Computed values

At the r²SCAN+rVV10 level, SnTi₂PbO₆ (R3̄) shows a net magnetic moment μ of 0.00 μ_B/atom.
At the DFT (PBE) level, a Nb₂SrCN₂(011̄2) slab (P3̄m1) shows a surface energy of 0.80 J m-2.
According to r²SCAN+rVV10, a HgLu₂S₄(111) slab (Pnma) (remark: perhaps lowered by a distortion) has a surface energy of 0.91 J m-2.
Experimentally, KOH (P21/c) has a volume of 14.04 Å³/atom (diffraction). At the r²SCAN+rVV10 level, potassium hydroxide (KOH) (Cmc2₁) shows an atomic volume of 13.2 Å³/atom.
Experimentally, Lu2CaO4 (Pnma) has a density of 8.09 g/cm³ (CaFe2O4 type, single crystal, X-ray diffraction). According to DFT (r2SCAN), Lu₂CaO₄ (Pnma) has a calculated density of 8.20 g/cm^3, a decomposition energy (negative if stable) of 32 meV per atom and a cohesive energy per atom of 6.80 eV atom⁻¹.
According to DFT (r2SCAN), BeZnS₂ (I4̄2d) has an atomic volume of 16.8 Å³/atom.
At the r²SCAN+D4 level, Al2TeSe (P-3m1) shows an E_form of -0.60 eV atom⁻¹.
At the DFT (r2SCAN) level, Ni₇Ba₁₂ (R3̄m) (remark: the magnetic order is undecided) shows a net magnetic moment μ of 0.21 μ_B/atom.